Computed values

Mg3ZnO4 (Pmm2), at 8 GPa by PBEsol => softest optical mode frequency at q = 0 (negative if unstable) 77.15 cm-1, Tr(κ$_L$)/3 at 300 K 34.16 W/m·K, orientation-averaged phonon thermal conductivity at 300 K for isotopically pure material 35.67 W/m·K
SrMgZnGa2 (I-4m2), at 2 GPa by HSE06 => softest optical mode frequency at q = 0 (negative if unstable) 96.89 cm-1
Y$_3$Fe$_2$Mg (#123) by HSE06 (remark: doubtful: it relaxed to a cell whose proportions differ from the given one's by over 8%) => softest optical mode frequency at q = 0 (negative if unstable) 82.99 cm-1
NiAgSn$_8$ (#21) by PBEsol => softest optical mode frequency at q = 0 (negative if unstable) 37.07 cm-1
In$_3$PtSn$_8$ (#221) by PBEsol => softest optical mode frequency at q = 0 (negative if unstable) 43.35 cm-1
argutite (germanium dioxide), +1.8% shear strain between [001] and [100] by SOGGA => softest optical mode frequency at q = 0 (negative if unstable) 149.1 cm-1, average electronic part of the relative permittivity 4.385, static refractive index n(0) averaged over directions 2.094; vs experiment: unstrained GeO2 (P42/mnm): electronic permittivity = 4.1 (in the basal plane); unstrained GeO2 (tetragonal, rutile, P42/mnm): refractive index = 2.05
YGa6AlN8 (P-42m) by GFN1-xTB (tight binding) => softest optical mode frequency at q = 0 (negative if unstable) 56.15 cm-1
BaCaS$_2$ (#194) by r²SCAN+D3(BJ)-ATM => softest optical mode frequency at q = 0 (negative if unstable) 61.85 cm-1, average electronic part of the relative permittivity 4.653, static refractive index n(0) averaged over directions 2.157, double refraction (n$_e$ − n$_o$) 0.079
H$_4$PbNCl$_3$ (#146), +3.38% shear strain between [1-100] and [0001] by r2SCAN => softest optical mode frequency at q = 0 (negative if unstable) 57.14 cm-1, average electronic part of the relative permittivity 3.277, static refractive index n(0) averaged over directions 1.810
Cu3Au-type VPt$_3$ by MACE-MPA-0 (machine-learned potential) => softest optical mode frequency at q = 0 (negative if unstable) 114.7 cm-1
W$_5$NbRh$_2$ (#115) by PET-OMAD-S (machine-learned potential) => softest optical mode frequency at q = 0 (negative if unstable) 78.75 cm-1
LuCuO$_2$ (#194) by PET-OMat-S+D3(BJ) (machine-learned potential) => softest optical mode frequency at q = 0 (negative if unstable) 40.14 cm-1, Tr(κ$_L$)/3 at 300 K 16.68 W/m·K, in-plane (⊥ c) lattice thermal conductivity at 300 K 15.98 W/m·K, c-axis lattice thermal conductivity at 300 K 18.08 W/m·K, orientation-averaged phonon thermal conductivity at 300 K for isotopically pure material 16.78 W/m·K
BaCa3S4 (P4/mmm) by r2SCAN => softest optical mode frequency at q = 0 (negative if unstable) 61.94 cm-1
La$_2$Pt$_4$ZnAg$_3$ (#21), -1% biaxial strain in the (100) plane by r2SCAN => softest optical mode frequency at q = 0 (negative if unstable) 40.93 cm-1
Hf$_3$BN$_2$ (#71), -2.25% biaxial strain in the (001) plane by HSE06 => softest optical mode frequency at q = 0 (negative if unstable) 131.6 cm-1
CoPdNi4 (Cmmm), +2.25% biaxial strain in the (001) plane by PBEsol => softest optical mode frequency at q = 0 (negative if unstable) 136.4 cm-1